* PbPd3Se4 (Pmmm): MACE-MPA-0 (machine-learned potential) ΔHf -0.27 eV atom⁻¹
* ordered Ga₀.₇₅Al₀.₂₅As₀.₇₅Sb₀.₂₅ (P3m1): PBE+D3(BJ) (remark: doubtful: it includes the strain energy of another functional's geometry) ΔHf -0.22 eV atom⁻¹
* KPb2Br5 (I4/mcm): DFT (PBEsol) softest optical mode frequency at q = 0 (negative if unstable) 31.99 cm⁻¹
* rutile GeO2 (P42/mnm), +2% biaxial strain in the (001) plane: DFT (PBE) (remark: doubtful) calculated direct band gap 1.093 eV [experiment: unstrained GeO2 (rutile, P42/mnm): band gap 4.68 eV]
* ScInSi₂O₇ (C2): DFT (r2SCAN) direction-averaged hole mass mh (harmonic mean) 2.436 m₀, polycrystalline shear modulus in the Voigt-Reuss-Hill approximation 72.93 GPa, polycrystalline Young's modulus (Hill) 191.6 GPa, isotropic Poisson ratio (VRH) 0.314, longitudinal sound speed in the polycrystalline material 7.988 km s⁻¹
* ordered Hf₀.₅Zr₀.₅TaS₄ (P2/m): DFT (PBE) electronic DOS in a window of about ±0.4 eV centered on the Fermi energy 0.345 states/eV per atom
* Ti₃SiO₈ (Cmmm): DFT (PBE) calculated band gap Eg 1.61 eV
* Pd₅InAs (P4/mmm), (001) plane strained biaxially by -1%: DFT (PBE) lattice parameter a 4.011 angstrom, c 7.156 angstrom, mass density 10.41 g/cm^3, average nearest-neighbor distance 2.603 angstrom, shortest As–neighbor distance in the first coordination shell 2.510 angstrom, maximum first-shell bond length around arsenic 2.510 angstrom [experiment: unstrained Pd5InAs (P4/mmm): a = 3.986, c = 6.981 Å (powder XRD)]
* NiCu₂AuSn₂ (I4mm): LAK electronic DOS in a window of about ±0.2 eV centered on the Fermi energy 0.332 states/eV per atom
* Ni₃O₂ (R3̄m): DFT (PBE) electronic DOS in a window of about ±0.2 eV centered on the Fermi energy 0.968 states/eV per atom, ħω_p (directional average) 2.784 eV, basal-plane Drude plasma energy ħω_p 2.923 eV, c-axis Drude plasma frequency 2.482 eV, bulk resistivity × MFP, directional mean 14.96 10⁻¹⁶ Ω m², ρλ perpendicular to the c-axis 13.21 10⁻¹⁶ Ω m²
* Na₄HgVO₅ (Cmcm): PBE+U cell volume per atom 14.4 A^3/atom
* MoZrS₄ (Cmmm): DFT (r2SCAN) maximum first-shell bond length around molybdenum 2.452 angstrom
* Sc4COCl4, sheet: DFT (PBEsol) electron work function 4.35 eV
* Ag₂CuSn (P3m1): WC electronic DOS in a window of about ±0.2 eV centered on the Fermi energy 0.354 states/eV per atom
* Cs₂PtCl₄ (P4/mmm): DFT (PBEsol) ΔHf -1.43 eV atom⁻¹
* Ga-I: SevenNet-0 (machine-learned potential) (remark: doubtful: it relaxed to a cell whose proportions differ from the given one's by over 8%) cell volume per atom 20.3 A^3/atom [experiment: volume 19.59 Å³/atom (diffraction)]